## octasulfur monoxide (space group Cmc2₁, No. 36)
r2SCAN+D4 results
volume: 26.0 Å³ per atom
experimental value: S8O (Pca21): volume 23.66 Å³/atom (diffraction)

## MgMnF₅ (space group P-1, No. 2)
r2SCAN+U results
energy of formation: -3.20 eV per atom

## Tl₃Mn₃O₃(BO₃)₂ (space group P321, No. 150)
r2SCAN results
energy of formation: -1.82 eV per atom

## CeTh3O8 (space group Cmmm)
r2SCAN results
energy of formation: -4.07 eV per atom

## irarsite (IrAsS) (space group P213)
r2SCAN+rVV10 results
volume: 16.2 Å³ per atom

## RbNbO3 (space group I-43m)
r2SCAN+rVV10 results
volume: 13.5 Å³ per atom
experimental value: RbNbO3 (P-1): volume 17.27 Å³/atom (diffraction)

## Cs₂TlSbCl₆ (space group C2/m, No. 12)
r2SCAN+rVV10 results
density: 3.87 g/cm³
energy above competing phases: 25 meV/atom
cohesive energy: 3.11 eV/atom

## Ta₃Be₂ (space group P4/mbm, No. 127)
r2SCAN results
energy of formation: -0.20 eV per atom